Computed values

Compound  Symmetry  Theory  Result  measured
Fe$_2$MnGa intermetallic  Fm$\bar{3}$m  DFT-PBEsol  lattice constant a 5.607 angstrom  -
RuB2-type B$_2$Os  -  rVV10  B$_0$ 300 GPa  bulk modulus = 365 GPa (X-ray diffraction under pressure)
niobium germanide Nb$_5$Ge$_3$  I4/mcm  DFT-r2SCAN  heat of formation -0.54 eV per atom  -
CaGa2O4  Pna21  B3LYP  heat of formation -2.45 eV per atom  -
HfAg  P4/nmm  OFR2  volume 18.9 Å3/atom  -
Mg3Al2Si3O12  Ia-3d  HSEsol  heat of formation -3.06 eV per atom  formation enthalpy = -6292 kJ/mol (pyrope, 298 K)
zinc-blende SeZn  -  r2SCAN+D4  volume 22.5 Å3/atom  volume = 22.76 Å³/atom (diffraction)
α-MnAs  P63/mmc  B3LYP  magnetization M 2.00 Bohr magnetons per atom  saturation moment per atom = 1.8 μB (polycrystal, 2 K, SQUID magnetometry)
xenotime O$_4$PTm  -  PBE0  C$_{33}$ 400 GPa; C$_{44}$ 84.8 GPa; C$_{66}$ 23.2 GPa  C44 = 67 GPa (zircon, earlier measurement), C66 = 16 GPa (zircon, earlier measurement)
GeK$_4$P$_4$S$_{12}$  C2/c  optB86b-vdW  volume 25.2 Å3/atom  volume = 25.91 Å³/atom (293 K, diffraction)
pyrite-type NiS$_2$  Pa$\bar{3}$  r2SCANh  B$_0$ 92 GPa  bulk modulus = 109 GPa (vaesite, isothermal, linear P-V fit to 4 GPa, static compression)
AlCu$_2$Mn Heusler alloy  -  RPBE  heat of formation -0.15 eV per atom  -